First-principles data

We ran HSE06 on La2MnTiO6 [P2_1/c, no. 14] and found that its magnitude of the largest Mn magnetic moment within atomic spheres is 4.20 μB.
When InHfIrO6 [P42nm] is calculated with HSE06, the magnitude of the largest Ir magnetic moment within atomic spheres is 0.89 μB and the magnitude of the largest O magnetic moment within atomic spheres is 0.15 μB.
When Cs2RbMgF6 [Fm-3m, no. 225] is calculated with HSE06, the magnitude of the largest F magnetic moment within atomic spheres is 0.17 μB.
When CuSeO4 [P21/m] is calculated with HSE06, the magnitude of the largest Cu magnetic moment within atomic spheres is 0.79 μB. Experiment gives CuSeO4 (Pnma) an ordered moment of 0.9 μB (for Cu, give or take 0.1, at 7.2 K, by neutron diffraction, on a powder).
We ran HSE06 on Ba2YPoO6 [R-3] and found that its magnitude of the largest O magnetic moment within atomic spheres is 0.14 μB and its magnitude of the largest Po magnetic moment within atomic spheres is 0.11 μB.
We ran HSE06 on NiBrCl [Pmn2_1, no. 31] and found that its magnitude of the largest Ni magnetic moment within atomic spheres is 1.66 μB, its magnitude of the largest Br magnetic moment within atomic spheres is 0.15 μB and its magnitude of the largest Cl magnetic moment within atomic spheres is 0.13 μB.
We ran HSE06 on CaAgCrF6 [P-31c, no. 163] and found that its magnitude of the largest Cr magnetic moment within atomic spheres is 2.44 μB.
When AgFeBr5 [C2/c, no. 15] is calculated with HSE06, the magnitude of the largest Fe magnetic moment within atomic spheres is 3.88 μB, the magnitude of the largest Ag magnetic moment within atomic spheres is 0.24 μB and the magnitude of the largest Br magnetic moment within atomic spheres is 0.16 μB.
We ran HSE06 on Nb2TeSe3 [P3m1] and found that its magnitude of the largest Nb magnetic moment within atomic spheres is 0.61 μB.
When Rb2LaZn3F12 [R-3m, no. 166] is calculated with HSE06, the magnitude of the largest Zn magnetic moment within atomic spheres is 0.10 μB.
When NaTlNiCl6 [P-31c, no. 163] is calculated with HSE06, the magnitude of the largest Ni magnetic moment within atomic spheres is 1.70 μB.
We ran HSE06 on Fe2ScTiO6 [R3] and found that its magnitude of the largest Fe magnetic moment within atomic spheres is 4.00 μB.
We ran HSE06 on Ra3Tc2O9 [R-3m, no. 166] and found that its magnitude of the largest Tc magnetic moment within atomic spheres is 0.48 μB and its magnitude of the largest O magnetic moment within atomic spheres is 0.11 μB.
We ran HSE06 on Li4FeSbO6 [C2] and found that its magnitude of the largest Fe magnetic moment within atomic spheres is 4.04 μB and its magnitude of the largest O magnetic moment within atomic spheres is 0.11 μB.
We ran HSE06 on Ce2TiPdAs2O2 [P-4m2, no. 115] and found that its magnitude of the largest Ce magnetic moment within atomic spheres is 0.92 μB.
When Na3CeU2N6 [C2/m, no. 12] is calculated with HSE06, the magnitude of the largest U magnetic moment within atomic spheres is 0.90 μB.